Computed values

ZrGeO<sub>4</sub> in P-42<sub>1</sub>m, No. 113
functional: rigid-ion Morse (force field)
remark: without LO-TO splitting
top optical phonon: 990 cm⁻¹
expt.: ZrGeO4 (I41/a): highest zone-centre phonon 802 cm⁻¹ (powder, Raman spectroscopy)

ordered InP<sub>0.5</sub>As<sub>0.5</sub> in Pm, No. 6
functional: r2SCAN
remark: without LO-TO splitting
top optical phonon: 323 cm⁻¹

HfZr4TiN6 in Pm
functional: MACE-MPA-0 (machine-learned potential)
remark: without LO-TO splitting
top optical phonon: 511 cm⁻¹

IrSi2 in Fm-3m, +2.4% uniaxial strain along [001]
functional: r2SCAN
remark: without LO-TO splitting
top optical phonon: 317 cm⁻¹

LaCeRu2Sn2 in P-6m2
functional: PET-OMat-S (machine-learned potential)
remark: without LO-TO splitting
top optical phonon: 195 cm⁻¹

Ga in Cmce, -1% uniaxial strain along [010]
functional: PET-OMat-S (machine-learned potential)
remark: without LO-TO splitting
top optical phonon: 223 cm⁻¹
expt.: unstrained Ga (Cmce): highest zone-centre phonon 246 cm⁻¹ (Raman scattering)

MoPt in P-6m2, No. 187, -3% equibiaxial strain in (0001)
functional: PET-OMat-S (machine-learned potential)
remark: without LO-TO splitting
top optical phonon: 199 cm⁻¹

CuAu-ordered Ga2SbAs in P-4m2, +1.6% biaxial strain in the (110) plane
functional: LDA
remark: without LO-TO splitting
top optical phonon: 245 cm⁻¹

ordered Cd<sub>0.5</sub>Hg<sub>0.5</sub>S in R3m, No. 160
functional: PBE
remark: without LO-TO splitting
top optical phonon: 275 cm⁻¹

ordered In<sub>0.5</sub>Al<sub>0.5</sub>P in P-4m2, No. 115
functional: PBE
remark: without LO-TO splitting
top optical phonon: 401 cm⁻¹

NbNiAl<sub>2</sub> in I-4m2, No. 119, biaxially strained by +3% in the (001) plane, cell otherwise fixed
functional: PBEsol
remark: without LO-TO splitting
top optical phonon: 345 cm⁻¹

In2AlGaSb3As in Amm2
functional: PBEsol
remark: without LO-TO splitting
top optical phonon: 298 cm⁻¹

Cr2Tl in I4/mmm, +1.5% uniaxial strain along [001]
functional: SevenNet-0 (machine-learned potential)
remark: without LO-TO splitting
top optical phonon: 196 cm⁻¹

ilmenite-type MgGeO3 in R-3
functional: PBE
remark: without LO-TO splitting
top optical phonon: 665 cm⁻¹
expt.: highest zone-centre phonon 722 cm⁻¹ (powder, Raman and infrared spectroscopy)

NiPdSi in F-43m
functional: PBE
remark: without LO-TO splitting
top optical phonon: 342 cm⁻¹

CoPt<sub>3</sub>Al<sub>6</sub> in P3m1, No. 156
functional: EAM (force field)
remark: without LO-TO splitting
top optical phonon: 341 cm⁻¹

WAl<sub>3</sub> in I4/mmm, No. 139
functional: PBEsol
remark: without LO-TO splitting
top optical phonon: 373 cm⁻¹

TiW in Cmmm, -1.5% uniaxial strain along [010]
functional: r2SCAN
remark: without LO-TO splitting
top optical phonon: 241 cm⁻¹

MnFePd<sub>3</sub>Ni<sub>3</sub> in Pmm2, No. 25
functional: PET-OMat-S (machine-learned potential)
remark: without LO-TO splitting
top optical phonon: 243 cm⁻¹

Hg<sub>2</sub>Zn<sub>2</sub>Se<sub>2</sub>TeS in P3m1, No. 156
functional: Stillinger-Weber (force field)
remark: without LO-TO splitting
top optical phonon: 403 cm⁻¹

ZrN in F-43m, No. 216, using the NbN cell parameters
functional: PW91
remark: without LO-TO splitting
top optical phonon: 583 cm⁻¹

TlAlSb<sub>2</sub> in P-4m2, No. 115, using the InAlSb<sub>2</sub> cell parameters
functional: PBEsol
remark: without LO-TO splitting
top optical phonon: 303 cm⁻¹

2H delafossite CuAlO<sub>2</sub>, biaxially strained by -3.6% in the (0001) plane, cell otherwise fixed
functional: r2SCAN
remark: without LO-TO splitting
top optical phonon: 923 cm⁻¹
expt.: unstrained CuAlO2 (delafossite, R-3m): highest zone-centre phonon 767 cm⁻¹ (powder, Raman spectroscopy)

KBiSn2O6 in P4/mmm
functional: MACE-MPA-0 (machine-learned potential)
remark: without LO-TO splitting
top optical phonon: 719 cm⁻¹

CaZrAg<sub>2</sub>Pb<sub>2</sub> in P-62m, No. 189
functional: PET-MAD-S 1.6 (machine-learned potential)
remark: without LO-TO splitting
top optical phonon: 220 cm⁻¹

zinc-blende InSb in F-43m, No. 216
functional: PBEsol
remark: without LO-TO splitting
top optical phonon: 173 cm⁻¹
expt.: highest zone-centre phonon 179.5 cm⁻¹ (300 K, THz-TDS and far-FTIR reflectivity)

ordered Ge<sub>0.75</sub>Si<sub>0.25</sub> in P-6m2, No. 187, -3% [0001] uniaxial strain
functional: r2SCAN
remark: without LO-TO splitting
top optical phonon: 426 cm⁻¹

AlB2-type ScB<sub>2</sub> in P6/mmm, No. 191, -0.5% [1-100] uniaxial strain
functional: r2SCAN
remark: without LO-TO splitting
top optical phonon: 768 cm⁻¹

cubic Na<sub>3</sub>SbSe<sub>4</sub>, +1% equibiaxial strain in (001)
functional: MACE-MPA-0 (machine-learned potential)
remark: without LO-TO splitting
top optical phonon: 229 cm⁻¹

Mg2CdZnO4 in P4/mmm
functional: PBE
remark: without LO-TO splitting
top optical phonon: 544 cm⁻¹

antifluorite Li<sub>2</sub>O, +2% equibiaxial strain in (111)
functional: PET-MAD-S 1.6 (machine-learned potential)
remark: without LO-TO splitting
top optical phonon: 551 cm⁻¹
expt.: unstrained Li2O (antifluorite, Fm-3m): highest zone-centre phonon 520 cm⁻¹ (powder, Raman spectroscopy)

2H-Ag, +2.4% equibiaxial strain in (10-10)
functional: SCC-DFTB (tight binding)
remark: without LO-TO splitting
top optical phonon: 107 cm⁻¹